* Hf3Si3N8 (R3, no. 146), uniaxial [1-100] strain of +1.5%: PBEsol c-axis lattice parameter 6.655 angstrom, mass density 7.517 g/cm3, mean nearest-neighbour (NN) spacing 1.803 angstrom, shortest bond length from Hf to its first coordination sphere 1.958 angstrom, longest Hf–X distance (X = first-shell neighbor) 2.199 angstrom, average transverse strain -0.398 %
* Y2MnCoO6 (P-6m2), -1% biaxial strain in the (11-20) plane: PBEsol (remark: not the ground state) c-axis lattice parameter 11.16 angstrom
* Zr2Co2In (P4/mbm), -1.5% uniaxial strain along [100]: PBEsol c-axis lattice parameter 3.281 angstrom, mass density 8.434 g/cm3, mean nearest-neighbour (NN) spacing 2.616 angstrom, shortest bond length from Zr to its first coordination sphere 2.621 angstrom, longest Zr–X distance (X = first-shell neighbor) 2.692 angstrom, average transverse strain 0.553 % [measured: unstrained Zr2Co2In (P4/mbm): a = 7.205, c = 3.316 Å (powder, X-ray diffraction)]
* LiAuCl2 (R-3m, no. 166): r²SCAN (remark: doubtful) c-axis lattice parameter 19.20 angstrom
* NbSiC2 (P3m1): PBE (remark: doubtful) c-axis lattice parameter 11.01 angstrom
* AlB3P4 (P-6m2, no. 187): PBE+D3(BJ) (remark: doubtful) c-axis lattice parameter 13.89 angstrom
* TaNbRu2 (P4/mmm, no. 123), under biaxial strain of -3% in the (100) plane: PBEsol c-axis lattice parameter 6.625 angstrom, mass density 13.03 g/cm3, mean nearest-neighbour (NN) spacing 2.683 angstrom, shortest bond length from Nb to its first coordination sphere 2.759 angstrom, longest Nb–X distance (X = first-shell neighbor) 3.125 angstrom, (100) out-of-plane strain 3.469 %
* BiSbTe3 (R3m, no. 160), uniaxial [11-20] strain of -3%: PBE+D3(BJ) c-axis lattice parameter 30.35 angstrom, mass density 7.381 g/cm3, mean nearest-neighbour (NN) spacing 3.047 angstrom, shortest bond length from Te to its first coordination sphere 2.994 angstrom, longest Te–X distance (X = first-shell neighbor) 3.228 angstrom, average transverse strain 0.970 %
* Bi3InS3Se3 (R3m, no. 160), under biaxial strain of -1% in the (001) plane: PBE+D3(BJ) c-axis lattice parameter 55.95 angstrom, mass density 6.928 g/cm3, mean nearest-neighbour (NN) spacing 2.779 angstrom, shortest bond length from Bi to its first coordination sphere 2.725 angstrom, longest Bi–X distance (X = first-shell neighbor) 3.057 angstrom, (001) out-of-plane strain 1.091 %
* K4ZnBiAs (R3m, no. 160), under biaxial strain of +0.5% in the (10-10) plane: PBE c-axis lattice parameter 28.55 angstrom, mass density 2.848 g/cm3, mean nearest-neighbour (NN) spacing 3.052 angstrom, shortest bond length from As to its first coordination sphere 2.318 angstrom, longest As–X distance (X = first-shell neighbor) 2.318 angstrom, (10-10) out-of-plane strain -0.276 %
* tetragonal PbTiO3 (P4mm), -2% biaxial strain in the (001) plane: PBEsol (remark: doubtful) c-axis lattice parameter 4.497 angstrom [measured: unstrained PbTiO3 (tetragonal, P4mm): a = 3.902, c = 4.147 Å]
* tetragonal K2SnBr6, uniaxial [100] strain of +1%: PBE c-axis lattice parameter 11.16 angstrom, mass density 3.498 g/cm3, mean nearest-neighbour (NN) spacing 2.842 angstrom, shortest bond length from K to its first coordination sphere 3.501 angstrom, longest K–X distance (X = first-shell neighbor) 3.815 angstrom, average transverse strain -0.267 % [measured: unstrained K2SnBr6 (phase not stated): density = 3.783 g/cm³]
* Mg6ZnO7 (R-3m, no. 166), uniaxial [11-20] strain of -1%: r²SCAN c-axis lattice parameter 51.14 angstrom, mass density 4.123 g/cm3, mean nearest-neighbour (NN) spacing 2.093 angstrom, shortest bond length from Zn to its first coordination sphere 2.121 angstrom, longest Zn–X distance (X = first-shell neighbor) 2.144 angstrom, average transverse strain 0.199 %
* Si2CGe (P-4m2), -1% uniaxial strain along [100]: PBE c-axis lattice parameter 5.135 angstrom, mass density 3.818 g/cm3, mean nearest-neighbour (NN) spacing 2.075 angstrom, shortest bond length from Si to its first coordination sphere 1.986 angstrom, longest Si–X distance (X = first-shell neighbor) 2.005 angstrom, average transverse strain 0.582 %
* LuYAl2O6 (R32, no. 155), under biaxial strain of +0.5% in the (10-10) plane: PBEsol c-axis lattice parameter 12.62 angstrom
* Sr2ZrSnO6 (I4/m, no. 87), under biaxial strain of +1.5% in the (100) plane: PBEsol c-axis lattice parameter 8.382 angstrom, mass density 5.809 g/cm3, mean nearest-neighbour (NN) spacing 2.183 angstrom, shortest bond length from Zr to its first coordination sphere 2.078 angstrom, longest Zr–X distance (X = first-shell neighbor) 2.099 angstrom, (100) out-of-plane strain -1.168 %
* PbSiGe2 (R3m), -1% biaxial strain in the (11-20) plane: PBE c-axis lattice parameter 20.91 angstrom, mass density 5.880 g/cm3, mean nearest-neighbour (NN) spacing 2.502 angstrom, shortest bond length from Si to its first coordination sphere 2.405 angstrom, longest Si–X distance (X = first-shell neighbor) 2.543 angstrom, (11-20) out-of-plane strain 0.690 %
* Zr6CN5 (P-3m1, no. 164): PBE (remark: doubtful) c-axis lattice parameter 15.98 angstrom
* CuAu-type CuInS2, uniaxial [100] strain of -2%: PBEsol c-axis lattice parameter 5.526 angstrom, mass density 4.876 g/cm3, mean nearest-neighbour (NN) spacing 2.329 angstrom, shortest bond length from Cu to its first coordination sphere 2.279 angstrom, longest Cu–X distance (X = first-shell neighbor) 2.282 angstrom, average transverse strain 0.664 % [measured: unstrained CuInS2 (chalcopyrite, I-42d): density = 4.75 g/cm³; unstrained CuInS2 (P-4m2): a = 3.932, c = 5.498 Å (single crystal, single-crystal X-ray diffraction)]
* tetragonal Sr3Ru2O7, uniaxial [100] strain of -2%: PBE c-axis lattice parameter 20.59 angstrom, mass density 6.019 g/cm3, mean nearest-neighbour (NN) spacing 2.126 angstrom, shortest bond length from Sr to its first coordination sphere 2.458 angstrom, longest Sr–X distance (X = first-shell neighbor) 2.820 angstrom, average transverse strain 0.419 % [measured: unstrained Sr3Ru2O7 (I4/mmm): a = 3.88, c = 20.68 Å]
* LiVO2 (I41/amd), -1.2% uniaxial strain along [110]: PBE c-axis lattice parameter 8.377 angstrom, mass density 4.258 g/cm3, mean nearest-neighbour (NN) spacing 2.018 angstrom, shortest bond length from V to its first coordination sphere 2.006 angstrom, longest V–X distance (X = first-shell neighbor) 2.056 angstrom, average transverse strain 0.363 % [measured: unstrained LiVO2 (R-3m): density = 4.4 g/cm³]
* Bi2ScFeO6 (R3), +3% biaxial strain in the (11-20) plane: PBEsol c-axis lattice parameter 14.49 angstrom, mass density 7.622 g/cm3, mean nearest-neighbour (NN) spacing 2.050 angstrom, shortest bond length from Sc to its first coordination sphere 2.037 angstrom, longest Sc–X distance (X = first-shell neighbor) 2.245 angstrom, (11-20) out-of-plane strain -2.421 %
* YFe2B2 (I4/mmm, no. 139), under biaxial strain of -4.5% in the (100) plane: PBE c-axis lattice parameter 9.007 angstrom, mass density 6.458 g/cm3, mean nearest-neighbour (NN) spacing 2.136 angstrom, shortest bond length from Fe to its first coordination sphere 1.967 angstrom, longest Fe–X distance (X = first-shell neighbor) 2.045 angstrom, (100) out-of-plane strain 2.112 % [measured: unstrained YFe2B2 (CeAl2Ga2 type, I4/mmm): a = 3.546, c = 9.555 Å]
* ZnSiN2 (R3m), +3% biaxial strain in the (10-10) plane: PBEsol c-axis lattice parameter 15.94 angstrom, mass density 4.634 g/cm3, mean nearest-neighbour (NN) spacing 1.789 angstrom, shortest bond length from N to its first coordination sphere 1.673 angstrom, longest N–X distance (X = first-shell neighbor) 2.177 angstrom, (10-10) out-of-plane strain -1.993 %